{"formula": "GeSiO4", "sg": "Cc, monoclinic", "xc": "SCAN", "remark": "doubtful: it includes the strain energy of another functional's geometry", "E_f [eV per atom]": -2.4}
{"formula": "Ag2Sc", "sg": "I4/mmm, tetragonal", "xc": "vdW-DF-cx", "remark": "doubtful: it includes the strain energy of another functional's geometry", "E_f [eV per atom]": -0.3}
{"formula": "TiCsI2Cl", "sg": "P4/mmm, tetragonal", "xc": "RPBE", "remark": "doubtful: it includes the strain energy of another functional's geometry", "E_f [eV per atom]": -1.1}
{"formula": "SiGeN2O", "sg": "P21, monoclinic", "xc": "r2SCAN", "E_f [eV per atom]": -1.2}
{"formula": "Sn2GeSeTe2", "sg": "Cm", "xc": "SCAN", "remark": "doubtful: it includes the strain energy of another functional's geometry", "E_f [eV per atom]": -0.2}
{"formula": "Ge2TiSiN4O2", "sg": "P1, triclinic", "xc": "PBE", "remark": "doubtful: it includes the strain energy of another functional's geometry", "E_f [eV per atom]": -1.0}
{"formula": "Pd2GaSb", "sg": "Pmn21", "xc": "revPBE", "remark": "doubtful: it includes the strain energy of another functional's geometry", "E_f [eV per atom]": -0.4}
{"formula": "MgGeN2", "sg": "P3m1, trigonal", "xc": "PBE", "E_f [eV per atom]": -0.3}
{"formula": "zircon-type BNbO4", "xc": "MACE-MPA-0+D3(BJ) (machine-learned potential)", "E_f [eV per atom]": -2.7}
{"formula": "CdZnSnGeO6", "sg": "R3", "xc": "r2SCAN", "E_f [eV per atom]": -1.7}
{"formula": "MgLi4", "sg": "C2/m, monoclinic", "xc": "PBE", "remark": "doubtful: it includes the strain energy of another functional's geometry", "E_f [eV per atom]": 0.0}
{"formula": "Ca4Te3Se", "sg": "Pm-3m, cubic", "xc": "PET-OMat-S (machine-learned potential)", "E_f [eV per atom]": -1.7}
{"formula": "SnSb2Te4", "sg": "R-3m, rhombohedral", "xc": "rVV10", "E_f [eV per atom]": -0.2, "measured": "formation enthalpy -143.6 kJ/mol (powder, 298 K, EMF of concentration cells)"}
{"formula": "Zn2Cd2SiGeS8", "sg": "C2/m, monoclinic", "xc": "PET-MAD-S 1.6+D3(BJ) (machine-learned potential)", "E_f [eV per atom]": -0.7}
{"formula": "NiSi", "sg": "Pmmn", "xc": "r2SCAN", "E_f [eV per atom]": -0.4, "measured": "NiSi (Pnma): formation enthalpy -89.6 kJ/mol (298 K)"}
{"formula": "Mg4SnGeSi2N8", "sg": "P1", "xc": "r2SCAN", "E_f [eV per atom]": -1.0}